DFT results

compound  symmetry  case  functional  remark  result  measured
CrNbO4  #119  (1 0 0) surface plane, d_slab = 7.7 Å  r2SCAN meta-GGA  -  magnetic moment 0.5 μB/atom  -
skippenite (Bi2Se2Te)  -  sheet, number of layers: 1  r²SCAN+D3(BJ)  -  computed smallest direct gap 1.730 eV  bulk Bi2Se2Te (alloy, R-3m): band gap 0.25 eV (ARPES at 10-80 K)
CoPtSi4  #166  (11-20) surface plane, d_slab = 3.9 Å  DFT (PBEsol)  -  work function 4.8 eV  -
ordered ZnS0.5Te0.5  #156  (11-20) surface plane, d_slab = 8.1 Å  DFT (PBEsol)  -  computed band gap 2.0 eV  bulk ZnS0.5Te0.5 (alloy): band gap 2.36 eV
YScP2O8  I-4m2  -  HSE06 hybrid DFT  doubtful: it includes the strain energy of another functional's geometry  energy of mixing from ScPO4 and YPO4 in the I41/amd structure 18.53 meV/atom  -
ZnCdTeSe  Pmm2  -  DFT (PBE)  -  highest zone-centre vibration of the computed cell 179.1 cm⁻¹; energy of mixing from Cd2TeSe and Zn2TeSe in the P-4m2 structure 11.67 meV/atom  -
NiAl4  #87  (0 0 1) surface plane, d_slab = 9.7 Å  EAM (force field)  -  surface energy 1.2 J/m2  -
BaAl4  I4/mmm  (100) surface, 4.5 Å film  DFT (PBEsol)  -  mean distance to the nearest neighbour 2.828 Å; distance between the film's outermost nuclei 2.778 Å; shortest distance between two atoms 2.619 Å  -